formula & symmetry & case & method & remark & result & experiment \\
\hline
zinc monoarsenide & Pbca, #61 & (010) facet, 7.3-Å-thick slab & HSE06@PBE & - & ionisation energy 5.32 eV & - \\
Be$_{2}$YN$_{2}$Br & P-6m2, #187 & neutral missing yttrium atom, 24-atom simulation cell & r2SCAN & doubtful & DOS near E$_{F}$ (about ±0.4 eV) 0.369 states/eV per atom & - \\
Fe$_{2}$AsI & P4mm, #99 & nanosheet, 1-layer slab & HSEsol & - & magnetization M 1.58 Bohr magnetons per atom & - \\
beta-trigermanium tetranitride & P6$_{3}$/m, #176 & neutral missing nitrogen atom (site 2 of 2), N-rich limit, 28-atom supercell & SevenNet-0 (machine-learned potential) & - & formation enthalpy 2.07 eV & - \\
NiIn$_{2}$ & I4/mcm, #140 & (100) facet, 9.5-Å-thick slab & PBE & - & WF 3.90 eV & - \\
ZrSnS$_{4}$ & C2/m, #12 & nanosheet, 2 monolayers & LDA & - & cleavage energy 0.27 J/m² & - \\
rhombohedral K$_{2}$Sn$_{2}$O$_{3}$ & R-3m, #166 & - & r2SCAN & - & V/N 21.3 A^3/atom & volume 21.28 Å³/atom (diffraction) \\
TaMoS3Te & P3m1 & - & LDA & doubtful & DOS near E$_{F}$ (about ±0.4 eV) 0.383 states/eV per atom & - \\
HfZrSn$_{2}$S$_{8}$ & Pm, #6 & nanosheet, 1-layer slab & r2SCAN+D3(BJ)-ATM & - & ΔH$_{f}$ -1.15 eV/atom & - \\
Co & Fm-3m & (001) surface, 10.4 Å film & PW91 & doubtful: it includes the strain energy of another functional's geometry & specific surface energy 2.80 J/m² & Co (Fm-3m): mean surface energy 2.282 J/m² (high temperature, near melting point) \\
ScAlN2 & - & (11-20) film, about 8 Å thick ({110} on the underlying cubic axes), with In for the outermost Al & PBEsol & - & average nearest-neighbour interatomic distance 2.084 Å; height difference Δz between the highest and lowest atoms 6.335 Å; separation between a replacement atom and the closest atom in the rest of the thin film 2.178 Å & - \\
ordered PdGe$_{0.5}$Si$_{0.5}$ & Pmn2$_{1}$, #31 & - & PET-OMAD-S (machine-learned potential) & - & ΔH$_{f}$ -0.57 eV/atom & - \\
AlVC$_{2}$ & P6$_{3}$mc, #186 & neutral hydrogen interstitial, 32-atom simulation cell & LDA & doubtful & total magnetization of the cell 0.256 μB; maximum spin magnetic moment on a single atom 0.087 μB & - \\
B2 LuIr & Pm-3m, #221 & scandium incorporated on the lutetium sublattice, dopant: Sc, 25% & PBEsol & doubtful & DOS near E$_{F}$ (about ±0.4 eV) 0.383 states/eV per atom & - \\
TiSn2S6 & P-3m1 & Ta substituting for Ti, 1 in 4 & LAK & - & computed max. energy gap near E$_{F}$ 0.664 eV; computed energy separation between the highest filled and lowest empty states 0.000 eV & - \\
NiZnAs2Te2 & Pmn21 & - & PBEsol & - & lattice parameter along the a axis 4.357 Å; lattice constant b 12.42 Å; length of lattice vector c 5.420 Å; D$_{calc}$ 5.992 g/cc; average nearest-neighbour interatomic distance 2.391 Å; closest atom–atom distance 2.201 Å & - \\
CoCu & P-3m1, #164 & - & MEAM (force field) & without LO-TO splitting & ω$_{max}$(Γ) 260 cm^-1 & - \\
rock-salt zirconium(IV) carbide & - & (001) facet, 14.1-Å-thick slab & LDA & doubtful: it includes the strain energy of another functional's geometry & specific surface energy 2.03 J/m² & ZrC (Fm-3m): mean surface energy 0.9 J/m² \\
Al4GeO8 & C2/m & (001) surface, 7.6 Å film & rigid-ion Morse (force field) & - & specific surface energy 2.21 J/m² & - \\
ZrSeTe & P3m1, #156 & nanosheet, 4 monolayers & PBE+D3(BJ) & - & average nearest-neighbour interatomic distance 2.747 Å; height difference Δz between the highest and lowest atoms 22.46 Å; average spacing between neighboring layers 6.343 Å & - \\
FePdSi$_{4}$ & R-3m, #166 & nickel incorporated on the palladium sublattice, 1-in-4 replacement & PBEsol & - & DOS near E$_{F}$ (about ±0.4 eV) 0.456 states/eV per atom & - \\
K$_{2}$TaSbO$_{6}$ & Fm-3m, #225 & fluorine incorporated on the oxygen sublattice, 1-in-24 replacement & LDA & doubtful: it includes the strain energy of another functional's geometry & substitution energy 0.06 eV & - \\
YCd$_{4}$SbO$_{4}$ & P4/mmm, #123 & - & PBE & - & V/N 18.5 A^3/atom & - \\
tantalum(III) nitride & P-62m, #189 & - & PW91 & - & DOS near E$_{F}$ (about ±0.2 eV) 0.097 states/eV per atom & - \\
ScCu3 & I4/mmm & (100) surface, 7.9 Å film & LDA & doubtful: it includes the strain energy of another functional's geometry & specific surface energy 1.71 J/m² & - \\
ordered Sb$_{2}$Se$_{1.5}$S$_{1.5}$ & P2/m, #10 & - & PET-OMat-S+D3(BJ) (machine-learned potential) & - & V/N 25.2 A^3/atom & - \\
HfSSe & Cm, #8 & nanosheet, 1-layer slab & LDA & - & electron affinity χ 5.32 eV & - \\
SnGe$_{2}$SeTe$_{2}$ & P3m1, #156 & (11-20) facet, 8.5-Å-thick slab & HSE06 & - & electron affinity χ 3.97 eV & - \\
MnVO$_{4}$ & Cmmm, #65 & (100) facet, 9.4-Å-thick slab & LDA & - & magnetization M 0.55 Bohr magnetons per atom & - \\
InGaSe2 & P3m1 & sheet, 2 layers & PBE0@PBE & doubtful & electron affinity χ 4.12 eV & - \\
NbSiAs & P4/nmm, #129 & (100) facet, 8.7-Å-thick slab & PBEsol & - & specific surface energy 2.10 J/m² & - \\
willemite-II trisilicon tetranitride & - & - & RPBE & - & computed max. energy gap near E$_{F}$ 4.115 eV; computed energy separation between the highest filled and lowest empty states 4.115 eV & Si3N4 (amorphous): band gap 5.0 eV (approximate value) \\